DFT results

Formula  Symmetry  Case  Method  Remark  Result  experiment
disodium disulfide  Pm-3m  -  GGA-PBE  -  electronic density of states near the Fermi level (within about 0.2 eV) 0.935 states/eV per atom; average Fermi velocity 4.789 10⁵ m/s; energy relative to the P-62m phase 378.6 meV atom⁻¹  -
FeB-type MnB  Pnma  spins ferromagnetic  GGA-PBE  -  electronic density of states near the Fermi level (within about 0.2 eV) 0.470 states/eV per atom; spin polarisation of the electronic states near the Fermi level 26.72 %; largest local magnetic moment (spin contribution) 1.847 μ_B  -
Ru3CoAl6  P3m1  -  AM05  -  electronic density of states near the Fermi level (within about 0.2 eV) 0.504 states/eV per atom  -
CoPd  R-3m  -1% uniaxial strain along [0001]  GGA-PBEsol  -  electronic density of states near the Fermi level (within about 0.2 eV) 1.081 states/eV per atom; average Fermi velocity 3.555 10⁵ m/s; spin polarisation of the electronic states near the Fermi level -73.98 %; largest local magnetic moment (spin contribution) 1.904 μ_B; energy relative to the unstrained structure 1.435 meV atom⁻¹; longitudinal stress in uniaxial tension (+) or compression (−) -3.428 GPa  unstrained CoPd (alloy, Fm-3m): ordered moment 2 μB (for Co, neutron diffuse scattering)
Mo3Fe3Ga2  R-3m  -  PW91  -  electronic density of states near the Fermi level (within about 0.2 eV) 0.710 states/eV per atom; spin polarisation of the electronic states near the Fermi level 21.21 %; largest local magnetic moment (spin contribution) 1.981 μ_B  -
TiNbCN  R3m  -  SCAN  -  electronic density of states near the Fermi level (within about 0.2 eV) 0.337 states/eV per atom; average Fermi velocity 6.378 10⁵ m/s  -
B1 zirconium(III) nitride  -  -2.4% uniaxial strain along [110]  rev-vdW-DF2  -  electronic density of states near the Fermi level (within about 0.2 eV) 0.323 states/eV per atom; average Fermi velocity 10.22 10⁵ m/s; energy relative to the unstrained structure 7.170 meV atom⁻¹; longitudinal stress in uniaxial tension (+) or compression (−) -8.236 GPa  -
Mg2FeClBr5  P3m1  -  rVV10  -  electronic density of states near the Fermi level (within about 0.2 eV) 0.349 states/eV per atom; spin polarisation of the electronic states near the Fermi level -100 %; largest local magnetic moment (spin contribution) 3.474 μ_B  -
L11 CoPt  -  -  LAK  -  electronic density of states near the Fermi level (within about 0.2 eV) 0.705 states/eV per atom; average Fermi velocity 4.696 10⁵ m/s; spin polarisation of the electronic states near the Fermi level -59.35 %; largest local magnetic moment (spin contribution) 2.109 μ_B  CoPt (P4/mmm): ordered moment 1.7 μB (powder, for Co, neutron diffraction)
RuNi  P4/mmm  -  DFT-LDA  -  electronic density of states near the Fermi level (within about 0.2 eV) 1.356 states/eV per atom; average Fermi velocity 3.763 10⁵ m/s  -
Si3CGe2  P3m1  -  revPBE  doubtful  electronic density of states near the Fermi level (within about 0.2 eV) 0.129 states/eV per atom  -
VNb2CN2  P-6m2  on the lattice of TaNb2CN2  GGA-PBEsol  -  electronic density of states near the Fermi level (within about 0.2 eV) 0.469 states/eV per atom  -